| Compound | Symmetry | System | Theory | Remark | Result | lab value |
|---|---|---|---|---|---|---|
| α-WSnO4 | - | biaxially strained by +1.5% in the (100) plane | DFT (r2SCAN) | - | average volume per atom 14.1 Å³ per atom | unstrained WSnO4 (Pnna): volume 13.65 Å³/atom (diffraction) |
| K6Cu2IBr3 | C2 | - | rev-vdW-DF2 | - | calculated band gap 2.05 eV | - |
| In3GaTe2S2 | No. 8 | - | PET-OMat-S+D3(BJ) (machine-learned potential) | - | GH 11.66 GPa; polycrystalline Young's modulus (Hill) 30.25 GPa; largest normal-mode wavenumber at the simulation cell's Brillouin-zone center 280.6 cm-1; ν (Hill average) 0.297 | - |
| La4Se3S | Pm-3m | on the lattice of Y4Se3S | DFT (r2SCAN) | doubtful: the k-mesh, or the interpolation on it, may be too coarse | near-Fermi-level density of states (DOS, window half-width ≈ 0.2 eV) 0.419 states/eV per atom | - |
| Ir3InAl2 | P4/mmm | - | PET-OMat-S (machine-learned potential) | - | lowest zone-centre optic mode frequency (negative when imaginary) 59.48 cm-1 | - |
| Co2PdAl3 | No. 164 | - | LDA (VWN) | - | near-Fermi-level density of states (DOS, window half-width ≈ 0.4 eV) 0.590 states/eV per atom; spin polarisation of the electronic states near the Fermi level 0.68 %; highest spin magnetic moment among all atomic sites 0.357 Bohr magnetons | - |
| ZrNi2Al | No. 194 | - | MACE-MPA-0 (machine-learned potential) | - | average volume per atom 14.7 Å³ per atom | - |
| Cd2ZnS2Te | No. 156 | - | CAM-B3LYP | - | calculated band gap 3.05 eV | - |
| ZrPtS4 | C2/m | - | RS-DDH | - | calculated band gap 0.99 eV | - |
| ZrTi3Si4 | No. 8 | - | hybrid DFT (HSE06) | - | average volume per atom 15.4 Å³ per atom | - |
| Li2Pd3Zn | No. 123 | - | DFT (r2SCAN) | - | calculated band gap 0.00 eV | - |
| AgSb | No. 225 | - | DFT (r2SCAN) | - | calculated density 8.055 g/cc; ⟨dNN⟩ 2.871 angstrom; unit-cell edge length a 5.742 angstrom; mean Ag-site bond distance (CN = 6) 2.871 angstrom | - |